DFT results

Crystal  Space group  Case  observed  Theory  Remark  Result
CsBrF2  C2/m  -  -  DFT (PBEsol)  -  mass density 3.381 g/cm^3; avg. NN distance r_NN 2.229 Å; average distance from Cs to its 6 nearest neighbors 2.996 Å
Pt3Sb  P6_3/mmc  fixed Rh3Sb cell  -  r2SCAN meta-GGA  -  N(E) within ~0.2 eV of E_F 0.612 states/eV per atom
TaW4  R-3m  (11-20)-plane biaxial strain: -1%  -  HISS  -  N(E) within ~0.2 eV of E_F 0.279 states/eV per atom; strain energy 5.928 meV atom⁻¹; average in-plane stress (tensile positive) -5.663 GPa
LiSc2BiO6  R3  -  -  DFT-LDA  -  electron band mass 0.71 m₀
AuInTe4  C2/m  (001)-plane biaxial strain: +3%  -  optB86b-vdW  -  N(E) within ~0.2 eV of E_F 0.577 states/eV per atom
ZrPtNi4  F-43m  5 GPa  -  rSCAN  -  N(E) within ~0.2 eV of E_F 0.923 states/eV per atom
MnFeInGa  Pmmm  (010)-plane biaxial strain: -1%  -  HSE06 hybrid DFT  without LO-TO splitting  maximum zone-center phonon frequency (no LO-TO splitting) 214 1/cm
RbK3N4F2  Cm  -  -  PET-MAD-S 1.6 (machine-learned potential)  -  lowest ω_opt(Γ) (< 0 if imaginary) 69.70 1/cm
Y6Co4NiPd  I4/mmm  -  -  r2SCAN+rVV10  -  magnetic moment 0.19 μB per atom
Na2AuPO4  I-42m  -  -  HSE06 hybrid DFT  -  calculated E_g (direct) 3.002 eV
SrNbOsGa  F-43m  -  -  HSE06 hybrid DFT  -  lowest ω_opt(Γ) (< 0 if imaginary) 122.8 1/cm
TaSnS3Te  P3m1  -  -  SCAN+rVV10  -  formation enthalpy -0.57 eV/atom
Cs2GeCl5Br  I4mm  [110] axis strained uniaxially by +0.8%  -  r2SCAN meta-GGA  without LO-TO splitting  maximum zone-center phonon frequency (no LO-TO splitting) 297 1/cm
Rh5Co  P4/mmm  6 GPa  -  PET-OMat-S (machine-learned potential)  -  Γ-point frequency of the computational cell's topmost phonon branch 262.9 1/cm
cubic perovskite CsHgF3  Pm-3m  (111)-plane biaxial strain: -2.4%  -  LDA (VWN)  doubtful  directional harmonic mean hole mass ⟨1/m_h*⟩⁻¹ 0.810 m₀
RbCl2F  P4/mmm  +0.5% uniaxial strain along [100]  -  PET-MAD-S 1.6 (machine-learned potential)  -  cell volume per atom 27.0 Å^3/atom
NbMo4Si  Amm2  -  -  HSE06 hybrid DFT  -  formation enthalpy -0.11 eV/atom
HfZrSnS6  Cm  (001)-plane biaxial strain: +1%  -  r2SCAN+D3(BJ)  -  lowest ω_opt(Γ) (< 0 if imaginary) 50.78 1/cm
NaCl-type indium(III) phosphide  -  [111] axis strained uniaxially by -0.75%  unstrained InP (zinc blende (B3), F-43m): highest zone-centre phonon = 306.9 cm⁻¹ (confocal micro-Raman)  DFT-LDA  without LO-TO splitting  maximum zone-center phonon frequency (no LO-TO splitting) 180 1/cm
MgAs4  P2_1/c  -  MgAs4 (P41212): volume = 22.91 Å³/atom (diffraction)  HSE06 hybrid DFT  -  cell volume per atom 23.4 Å^3/atom
ordered CuS0.25Se0.25Te0.5  P3m1  (10-10)-plane biaxial strain: +1%  -  r2SCAN+rVV10+SOC  -  calculated E_g 0.00 eV
CsH (cesium hydride)  R3m  -  CsH (Fm-3m): volume = 32.40 Å³/atom (diffraction)  DFT (PBEsol)  -  cell volume per atom 30.1 Å^3/atom
ZrIn3  I4/mmm  +2.4% (001) biaxial strain, out-of-plane dimension fixed  -  r2SCAN meta-GGA  -  avg. NN distance r_NN 3.081 Å; minimum distance from In to its nearest neighbors 3.081 Å; longest In bond length in the first coordination shell 3.295 Å
tetragonal perovskite SRO  I4/mcm  +1% (110) biaxial strain, out-of-plane dimension fixed  -  DFT (PBEsol)  -  lowest ω_opt(Γ) (< 0 if imaginary) -81.86 1/cm